r²SCAN gives Ag3Ba2Sn3SrY3 (space group Imm2) an average volume per atom of 30 Å^3/atom.
HSE06+D3 gives C14H14N4O4 (space group P-1) an average volume per atom of 9 Å^3/atom. Experimentally, C14H14N4O4 (P-1) has a volume of 9.93 Å³/atom (298 K, diffraction).
HSEsol gives Pb2S3Se (space group Pmc21) a theoretical direct gap Eg,dir of 1.121 eV and a median energy of optical excitations of 3.962 eV.
PET-OMat-S (machine-learned potential) gives intermetallic RuAu7 (space group Fm-3m) a lowest optical-branch frequency at the BZ center (negative for an imaginary mode) of 51.22 1/cm.
HSE06 predicts that As2OYb4 (space group I4/mmm) (remark: 4f levels left out) has a theoretical direct gap Eg,dir of 1.812 eV and a median energy of optical excitations of 5.058 eV.
LDA predicts that Pt2Te3 (space group R-3m) has an average volume per atom of 23 Å^3/atom. As measured, it has a volume of 23.54 Å³/atom (diffraction).
PBEsol predicts that the chromium niobium vanadium oxide Cr2NbVO8 (space group P2/m) (on the lattice of Ti2NbVO8) has a theoretical energy band gap of 0.0 eV.
PBEsol gives intermetallic Co2AgNi (space group P4/mmm) a theoretical density of 9.861 g cm⁻³, a mean nearest-neighbour distance of 2.529 Å, a unit cell dimension a of 3.577 Å, a lattice parameter c of 3.744 Å and an average of the 12 shortest interatomic distances from the Ag site of 2.569 Å.
AM05 gives the indium gallium scandium nitride In4GaScN6 (space group P3) an average volume per atom of 15 Å^3/atom.
PBEsol gives Cd6SnSiNF (space group F-43m) a theoretical energy band gap of 0.0 eV.
HISS predicts that BaSr3Pt4Te4 (space group C2/m) (-1% uniaxial strain along [010]) has a theoretical energy band gap of 0.0 eV.
LDA predicts that Mo2ReS3Se3 (space group P3m1) (remark: doubtful: it includes the strain energy of another functional's geometry) has a formation enthalpy of -0.7 eV/atom.
rVV10 gives Sn2HgS3 (space group I4/mmm) a B0 of 57 GPa.
r²SCAN gives In4AlAsSb4 (space group R3m) an average volume per atom of 33 Å^3/atom.
HSE06+D3 gives Cl5N2P (space group P1) a theoretical energy band gap of 4.4 eV.
SCAN+rVV10 gives the hafnium manganese chromium oxide HfMnCrO6 (space group P312) a density of states N(E) averaged over approximately EF ± 0.2 eV of 0.358 states/eV per atom, a spin polarisation of the electronic states near the Fermi level of 100 % and a maximum atom-resolved spin moment of 2.720 μ_B.